DFT results

## argutite (GeO2)
HSE06 results
theoretical smallest direct gap: 3.821 eV
measured: band gap 4.68 eV (rutile, 10 K, optical absorption)

## K3Sb [P63/mmc, #194]
HSE06 results
theoretical smallest direct gap: 0.922 eV
measured: band gap 1.1 eV (hexagonal, n-type photocathode)

## SrBi2O4 [C2/m, #12], (100) in-plane biaxial strain of +1.5%
HSE06+D3(BJ) results
theoretical smallest direct gap: 3.794 eV
energy relative to the unstrained cell: 2.342 meV/atom
mean in-plane stress, positive in tension: 1.429 GPa

## Sn2Pt2S7Te [Cm, #8], +5.4% shear, axes [001] and [010]
LDA results
theoretical smallest direct gap: 0.583 eV

## In2Ga3As4Sb [Cm, #8], lattice parameters set to In2Al3As4Sb values
r²SCAN results
theoretical smallest direct gap: 0.309 eV

## InWN3 [R3c, #161], lattice parameters set to YWN3 values
SCAN results
theoretical smallest direct gap: 2.095 eV

## Tl3NbO4 [Imm2, #44]
PBEsol results
theoretical smallest direct gap: 2.774 eV

## Ba2ReH7 [Cm, #8]
HSE06 results
theoretical smallest direct gap: 2.668 eV

## Na2TiO3 [C2/c, #15]
DD-RSH-CAM results
theoretical smallest direct gap: 7.801 eV

## NaSrCaInBr6 [R3, #146]
HSE03+SOC results
theoretical smallest direct gap: 4.051 eV
shear modulus (Hill average): 6.67 GPa
Young's modulus (Hill average): 17.96 GPa
elastic constant C11: 28.21 GPa
elastic constant C12: 16.37 GPa
elastic constant C13: 15.36 GPa

## Mg6ZnO7 [I4/mmm, #139]
v2-sregTM results
theoretical smallest direct gap: 4.095 eV

## KI2 [C2/m, #12]
r²SCAN results
theoretical smallest direct gap: 2.148 eV

## InAl2BN4 [P-42m, #111], (001) in-plane biaxial strain of +3%
optB88-vdW results
theoretical smallest direct gap: 1.696 eV

## B3P2Sb [Imm2], at 6 GPa
r2SCANh results
theoretical smallest direct gap: 1.418 eV

## Ga5AlP4Sb2 [Pmm2, #25], +1.5% biaxial strain in (001), no Poisson relaxation
r2SCAN+D3(BJ) results
theoretical smallest direct gap: 0.718 eV

## NiSe6Br2 [P-1, #2], lattice parameters set to PdSe6Br2 values
r²SCAN results
theoretical smallest direct gap: 0.751 eV